{"compound": "Cs2CaF4", "space_group": "I4/mmm", "method": "r2SCAN+rVV10", "magnetic moment [μ_B/atom]": 0.00}
{"compound": "NaCl-type LaSe", "method": "r2SCAN", "ρ(300 K) [μΩ-cm]": 22.1, "expt.": "resistivity 54.1 μΩ cm"}
{"compound": "ordered In1.5Al0.5O3", "space_group": "R3, no. 146", "method": "HSE06", "calculated min. direct gap [eV]": 3.49}
{"compound": "Zn2ScSbO6", "space_group": "R3", "method": "HSE06", "magnetic moment [μ_B/atom]": 0.00}
{"compound": "ordered PtTe0.5Se0.5", "space_group": "R3m, no. 160", "method": "r2SCAN", "lowest principal resistivity ρ_min at 300 K (phonon scattering only) [μΩ-cm]": 13.09, "electrical resistivity anisotropy ratio (max/min)": 2.35, "r2SCAN electron-phonon resistivity at 77 K in the Ziman approximation [μΩ-cm]": 3.08, "phonon-limited (1/ρ)(dρ/dT) at T = 300 K from r2SCAN [% per K]": 0.35, "Drude momentum relaxation time at T = 300 K calculated with r²SCAN [fs]": 9.7, "r2SCAN plasma frequency [eV]": 5.58}
{"compound": "ScNbGe", "space_group": "P4/nmm, no. 129", "method": "r2SCAN", "magnetic moment [μ_B/atom]": 0.21}
{"compound": "VMoFe", "space_group": "I4mm, no. 107", "method": "r2SCAN, from the Fermi surface", "⟨ħω_p⟩ [eV]": 3.21}
{"compound": "KSnVO4", "space_group": "Cmcm, no. 63", "system": "start: r²SCAN", "method": "GW (G₀W₀@r2SCAN)", "calculated bandgap energy [eV]": 3.88}
{"compound": "TiCoIrBe", "space_group": "F-43m", "method": "r2SCAN", "calculated density [g cm⁻³]": 10.70, "energy above the convex hull of competing phases [meV atom⁻¹]": 15, "E_coh [eV atom⁻¹]": 5.70, "total DOS at the Fermi energy [per eV per atom]": 0.06}
{"compound": "K2ZnO2", "space_group": "I4/mmm, no. 139", "method": "r2SCAN", "calculated density [g cm⁻³]": 2.92, "E_coh [eV atom⁻¹]": 3.21, "expt.": "K2ZnO2 (Ibam): density 3.36 g/cm³ (single crystal, directly measured, not X-ray)"}
{"compound": "Sr2ZrSi3O10", "space_group": "P-1, no. 2", "method": "r2SCAN", "calculated density [g cm⁻³]": 4.41, "energy above the convex hull of competing phases [meV atom⁻¹]": 79, "E_coh [eV atom⁻¹]": 6.48}
{"compound": "Cs2GeBr6", "space_group": "Fm-3m, no. 225", "method": "HSE06", "calculated min. direct gap [eV]": 1.80}
{"compound": "KCuOF2", "space_group": "P4/mmm, no. 123", "method": "r2SCAN", "ΔHf [eV atom⁻¹]": -1.74}
{"compound": "HfAl5", "space_group": "Cmmm, no. 65", "method": "r2SCAN", "volume per atom [Å³/atom]": 16.7}
{"compound": "Na2Li3AuO4", "space_group": "C2/m", "method": "r2SCAN+rVV10", "volume per atom [Å³/atom]": 11.6}
{"compound": "Pb2SnBr6", "space_group": "I4/mmm, no. 139", "method": "r2SCAN+rVV10", "calculated density [g cm⁻³]": 5.80, "energy above the convex hull of competing phases [meV atom⁻¹]": 63, "E_coh [eV atom⁻¹]": 2.98}
{"compound": "CsHBr4", "space_group": "Cm, no. 8", "method": "r2SCAN", "ΔHf [eV atom⁻¹]": -0.82}
{"compound": "matlockite-type BiOI", "method": "r2SCAN, of the electrons alone, at long wavelengths", "birefringence": 0.444, "index of refraction": 2.644}
{"compound": "lakargiite (CaZrO3)", "method": "PBEsol", "high-frequency dielectric constant ε∞": 4.68, "wavenumber of the lowest optical phonon at the Γ point [cm^-1]": 86, "maximum phonon frequency ω_max at Γ (with NAC) [cm^-1]": 760, "average frequency of the IR-active modes [cm^-1]": 129}
{"compound": "MgMnO3 ilmenite", "method": "r2SCAN+U", "site magnetic moment (max.) [μB]": 2.63, "magnetization [T]": 0.72, "E(lowest non-FM order) − E(FM) [meV per magnetic atom]": 2, "expt.": "ordered moment 2.527 μB (for Mn, 3 K, powder neutron diffraction)"}
{"compound": "Na3(N3)2F", "space_group": "P-3m1, no. 164", "method": "HSE06, of the electrons alone, at long wavelengths", "birefringence": 0.281, "index of refraction": 1.452}
{"compound": "ZrIn3", "space_group": "I4/mmm", "method": "r2SCAN", "r2SCAN electron-phonon resistivity at 300 K in the lowest-resistivity direction [μΩ-cm]": 13.67, "maximum-to-minimum directional resistivity ratio from the r²SCAN functional": 1.09, "r2SCAN electron-phonon resistivity at 77 K in the Ziman approximation [μΩ-cm]": 2.58, "phonon-limited (1/ρ)(dρ/dT) at T = 300 K from r2SCAN [% per K]": 0.35, "Drude momentum relaxation time at T = 300 K calculated with r²SCAN [fs]": 17.3, "r2SCAN plasma frequency [eV]": 4.49}
{"compound": "SnWO4", "space_group": "Pnna", "method": "r2SCAN", "calculated density [g cm⁻³]": 7.36, "E_coh [eV atom⁻¹]": 5.79}
{"compound": "cubic TlI", "method": "a model fitted to full electron-phonon transport (PBEsol, on bands fitted to HSE06's, with spin-orbit coupling)", "maximum p-type power factor (direction-averaged, from a model fitted to full matrix elements) [μW/(cm K²)]": 5.5}
{"compound": "CsZnScSe3", "space_group": "Cmcm, no. 63", "method": "r2SCAN", "volume per atom [Å³/atom]": 28.3}
{"compound": "In2TeSeCl2", "space_group": "Cm, no. 8", "method": "r2SCAN", "high-frequency dielectric constant ε∞": 5.05}
{"compound": "L12 YPd3", "space_group": "Pm-3m, no. 221", "system": "wavelength: 633, thickness: 10", "method": "PBE", "lowest principal plasma energy [eV]": 4.54, "energy of the lowest plasmon mode [eV]": 0.86, "width of the transparency window above the lowest plasmon [eV]": 0.00, "optical reflectivity at a wavelength of 633 nm [%]": 48, "plasmonic quality factor −ε1/ε2 at 633 nm": 0.00, "L*": 79}
{"compound": "Sc4MgCo6Ge6", "space_group": "Im-3m, no. 229", "method": "r2SCAN", "remark": "the magnetic order is undecided", "magnetic moment [μ_B/atom]": 0.09}
{"compound": "SrZnO2", "space_group": "Cmcm, no. 63", "method": "HSE06", "calculated min. direct gap [eV]": 2.88, "expt.": "SrZnO2 (Pnma): band gap 3.95 eV (nanostructure, optical absorption edge)"}
{"compound": "MoO3·H2O", "space_group": "P21, no. 4", "method": "r2SCAN+rVV10", "calculated density [g cm⁻³]": 3.86, "E_coh [eV atom⁻¹]": 4.81, "expt.": "H2MoO4 (phase not stated): density 3.112 g/cm³"}
{"compound": "TaI2Cl2", "space_group": "Immm, no. 71", "method": "r2SCAN+D4", "ΔHf [eV atom⁻¹]": -1.11}
{"compound": "ordered Rb0.5Na0.5H", "space_group": "R-3m, no. 166", "method": "r2SCAN+rVV10", "calculated density [g cm⁻³]": 2.36, "energy above the convex hull of competing phases [meV atom⁻¹]": 61, "E_coh [eV atom⁻¹]": 1.89}